Ruddlesden-Popper Ba2SnO4 (space group #139), +4.5% uniaxial strain along [100] by evGW0@r²SCAN → calculated smallest direct gap 5.006 eV
Si3Ge2Sn (space group #119), -1.2% uniaxial strain along [001] by B3LYP → calculated smallest direct gap 1.313 eV
Mg2GeO4 (space group #227), +1% biaxial strain in the (001) plane by HSE → calculated smallest direct gap 5.131 eV [expt.: Mg2GeO4 (spinel, Fd-3m): optical gap = 5.1 eV (film, spectroscopic ellipsometry)]
Ag2Al2STeSe2 (space group #5) by B1WC → calculated smallest direct gap 2.217 eV
Al2B3P4Sb (space group R3m) by PBEsol0+SOC → calculated smallest direct gap 2.481 eV
RbK2ScCl6 (space group #148) by HSE → calculated smallest direct gap 5.915 eV
MgPb2S3 (space group Immm) by r²SCAN → calculated smallest direct gap 1.629 eV
Zn2SnSe4 (space group I-4) by LDA → calculated smallest direct gap 0.772 eV
Pb4SnSe2Te3 (space group #160) by GGA-PBEsol → calculated smallest direct gap 0.297 eV
CH4 (space group #15), at 8 GPa by HISS → calculated smallest direct gap 10.89 eV
Zn5S2SeTe2 (space group R3m) by HSE → calculated smallest direct gap 1.278 eV
Mg3HgTe4 (space group #6), on the lattice of Cd3HgTe4 by r²SCAN+rVV10 → calculated smallest direct gap 1.437 eV
ZrAuIn (space group #216) by GGA-PBEsol → calculated smallest direct gap 0.526 eV
MgZn2O3 (space group #156) by vdW-DF → calculated smallest direct gap 1.548 eV [expt.: MgZn2O3 (alloy, P63mc): band gap = 3.99 eV (film, optical transmission)]
ScKTe2 (space group #164), on the lattice of ScAgTe2 by LDA (remark: doubtful: the gap is so narrow that the bands may be crossed or inverted) → calculated smallest direct gap 0.520 eV
K6AgAuO2 (space group #187) by HSE → calculated smallest direct gap 1.907 eV
CaTlSeCl (space group #160), on the lattice of CaTlSeBr by LDA (VWN) → calculated smallest direct gap 2.393 eV
PbBi2O4 (space group #166) by vdW-DF3-opt2 → calculated smallest direct gap 2.242 eV
MgZnS2 (space group #156) by B3LYP → calculated smallest direct gap 3.937 eV
Rb2Li2OBr2 (space group I4/mmm) by LC-ωPBE → calculated smallest direct gap 8.593 eV
ScInN2 (space group #59), -3% uniaxial strain along [001], other dimensions held by DD-r²SCANH → calculated smallest direct gap 3.462 eV
K2ThBr6 (space group P-31m), +1% uniaxial strain along [11-20] by HSEsol → calculated smallest direct gap 5.559 eV
ScInGa2N4 (space group #12), on the lattice of ScInAl2N4 by TPSS → calculated smallest direct gap 2.147 eV
CsBrCl2 (space group #166) by WC → calculated smallest direct gap 2.633 eV